DFT results

With GGA-PBE, we obtain for the (110) surface of ScInN2 (P4/mmm) (9.2 Å film) an ionization energy of 3.9 eV. Calculations on a neutral Cs vacancy (next to 2 Br, 4 Cl, 4 Cs, 2 I and 2 Rb) in Cs3Rb3Cl3IBr2 (Cmm2, No. 35) (36-site supercell) with GGA-PBEsol yield a mean outward shift of the defect site's first shell of neighbours of -0.029 Å and a largest shift of a host atom of 0.557 Å. Calculations on the LuF3 (0001) surface (P-3c1, No. 165) (6.8-Å-thick slab) with GGA-PBE yield a calculated band gap of 6.6 eV. In experiments on bulk P0.5As0.5 (alloy, Cmce), the band gap is 0.26 eV (absorption edge from polarised infrared reflection). With revTPSS, we obtain for the AsP (11-20) surface (R3m, No. 160) (9.1-Å-thick slab) a calculated smallest direct gap of 0.232 eV. When Rb3AuGe4 (Pmmn) is measured, the volume is 32.68 Å³/atom (diffraction). With MACE-MPA-0 (machine-learned potential), we obtain for Rb3AuGe4 (Pmmn, No. 59) a volume of 34 Å³ per atom. With optB88-vdW, we obtain for an atomically thin sheet of ordered GaSe0.5S0.5 (R3m, No. 160) (3-layer slab) a calculated band gap of 1.4 eV. Calculations on the (110) surface of YInN2 (P4/mmm) (4.8 Å film) with GGA-PBE yield a work function of 3.6 eV. Calculations on an atomically thin sheet of ordered GeS0.5Se0.5 (P2_1/m, No. 11) (2-layer slab) with rev-vdW-DF2 yield a mean distance to the nearest neighbour of 2.477 Å, a height between the outermost atoms of 8.165 Å and a mean spacing of the layers of 5.489 Å. With DFT-LDA, we obtain for the (110) surface of L10 NiFe (P4/mmm) (3.5 Å film) a work function of 4.7 eV. Calculations on O substituting for C (site 1 of 2) in Ta6AlSiC4 (P-6m2) (1 in 16) with GGA-PBEsol yield a substitution energy of -1.2 eV. With DFT-LDA, we obtain for a neutral Ir vacancy in IrO2 (P42/mnm) (24-atom cell) a density of states within about 0.4 eV of the Fermi level of 0.535 states/eV per atom. With MACE-MPA-0 (machine-learned potential), we obtain for substitutional In on the Cd site (site 1 of 2) in MgCdZn2O4 (Pm, No. 6) (substituted fraction x = 1/4) a substitution energy of -0.6 eV.